At the DFT (r2SCAN) level, Be2MgN2 [P-3m1, trigonal] shows a V/N of 7.6 Å³/atom. In the lab, it shows a volume of 7.70 Å³/atom (diffraction). According to DFT (r2SCAN), LaMnSi [P4/nmm, tetragonal] has a V/N of 22.2 Å³/atom. According to DFT (r2SCAN), SrY2F8 [C2/m] has a V/N of 12.8 Å³/atom. At the DFT (r2SCAN) level, B6Co19Pr5 [P6/mmm, hexagonal] shows a V/N of 12.6 Å³/atom. When it is measured, the volume is 12.56 Å³/atom (diffraction).